Calculated properties

strontium palladium molybdenum oxide (Sr8Pd23MoO32) (I-4m2)
functional: r2SCAN
shear modulus: 69 GPa
E-modulus: 183 GPa

Ti-V-Mo compound Ti2VMo2 (R-3m), (10-11) slab
functional: PBEsol
surface energy σ: 2.6 J m⁻²

VO(PO4) (P4/nmm)
functional: G₀W₀@r2SCAN
computed G0W0+SOC direct band gap: 3.81 eV
computed difference between the direct and fundamental band gaps (G0W0+SOC): 0.28 eV

Mg-Pt compound Mg3Pt (P6_3cm), (11-20) slab
functional: RPBE
E_ads(N) from RPBE: 0.24 eV

iron gallium silicide (Fe3GaSi2) (P6/mmm)
functional: r2SCAN
average formation energy E_f for a vacancy set: 2.20 eV

BaZnGa (P-6m2)
functional: r2SCAN+rVV10
remark: the magnetic order is undecided
net magnetization: 0.1 μ_B/atom

NiNb2O6 (C2/c)
functional: r2SCAN+U+rVV10
ΔEf: -2.4 eV/atom

RbCu3S2 (C2/m)
functional: r2SCAN
ionisation energy of a hydrogen-like donor: 29.1 meV
donor Bohr radius: 20.4 Å
effective static dielectric constant seen by a point charge: 12.3

magnesium silicide (Mg15Si) (P-6m2), (0001) slab
functional: r2SCAN
surface energy σ: 0.6 J m⁻²

lithium tin arsenide (LiSn2As3) (Cc)
functional: r2SCAN
computed direct band gap: 0.56 eV

GeSb2Te4 (R3m)
functional: r2SCAN+rVV10
computed energy band gap: 0.2 eV

Co-Al compound CoAl6 (C2/c)
functional: r2SCAN
ΔEf: -0.2 eV/atom

calcium niobium nitride (CaNb2N4) (Pnma), neutral missing N atom
functional: r2SCAN
net moment change per monovacancy (ΔM_vac): 0.00 Bohr magnetons

YNiZn (Pnma), (102) surface, no spin
functional: r2SCAN
surface energy σ: 1.4 J m⁻²

Ge8Se7S (P-1), interstitial N
functional: the study of a defect in DD-RSH-CAM (with r2SCAN+rVV10's lattice and size correction)
DD-RSH-CAM donor transition level below the conduction band minimum: 1.14 eV
DD-RSH-CAM acceptor transition level of the defect relative to the valence band maximum: 0.27 eV

silver zinc indium sulfide (AgZn2InS4) (I-4), neutral missing S atom, under sulfur-rich conditions
functional: r2SCAN+rVV10
defect formation enthalpy ΔHf: 2.6 eV

lithium strontium hafnium oxide (LiSrHf7O16) (P1)
functional: PBEsol
average volume per atom: 12 A^3/atom

Ti-V-Mo compound Ti3VMo (C2/m), (31-1) slab
functional: r2SCAN
surface energy σ: 2.1 J m⁻²

orthorhombic BaCO3 (Pnma)
functional: r2SCAN+rVV10
computed direct band gap: 4.93 eV

strontium bismuth telluride (Sr4Bi2Te) (I-42d)
functional: HSE06
computed energy band gap: 1.5 eV

barium rhodium arsenide (BaRh3As2) (C2/m)
functional: r2SCAN
net magnetization: 0.0 μ_B/atom

KBiCu2S3 (P-1)
functional: HSE06 with spin-orbit coupling
ΔEg (smallest vertical gap minus band gap, HSE06 with SOC): 0.00 eV
Eg(HSE06) − Eg(HSE06+SOC): 0.17 eV

chalcopyrite MgSiAs2 (I-42d), Ga substituting for Mg
functional: a hydrogen-like model (on r2SCAN's band mass)
remark: a hydrogen-like estimate
depth of the defect donor level from the conduction band edge (HSE06 hybrid functional): 0.04 eV
deepest defect transition level measured from the nearer of the VBM and CBM (HSE06): 0.04 eV

strontium silver arsenide (SrAg3As2) (P-3m1)
functional: r2SCAN+rVV10
mass per unit volume: 7.33 g/cm3
E_hull (compound itself excluded from the hull): 102 meV atom⁻¹
cohesion energy: 3.31 eV/atom
D(EF): 0.62 per eV per atom

Li2MnSiS4 (I-4)
functional: r2SCAN
ΔEf: -1.2 eV/atom

ordered Zr1.5Ti0.5Cu (P4mm), (110) slab
functional: r2SCAN
surface energy σ: 1.9 J m⁻²

strontium lanthanum gold sulfide (SrLaAuS3) (Cmcm)
functional: r2SCAN+rVV10, without spin-orbit coupling, over all directions
average electron effective mass: 0.34 m0

Ti4GaN2 (Cmcm), (130) surface
functional: learned potential, on a structure that it relaxed and DFT didn't
MLIP adsorption energy of O (MLIP-relaxed structure, no DFT relaxation): -2.486 eV

ordered Hg0.8Cd0.2Te (P3m1)
functional: r2SCAN+rVV10
computed energy band gap: 0.0 eV
measured: Hg0.8Cd0.2Te (alloy, F-43m): band gap 0.15 eV (295 K, standard empirical value)

NdZnGa (P63mc), (11-24) surface
functional: r2SCAN
surface energy σ: 1.3 J m⁻²

Mn-Co-Ni-Sn compound MnCoNiSn (P4/nmm)
functional: r2SCAN
average volume per atom: 14 A^3/atom

Ti-Ta-Pt compound Ti2TaPt5 (Ibam), (021) slab
functional: r2SCAN
workfunction: 4.8 eV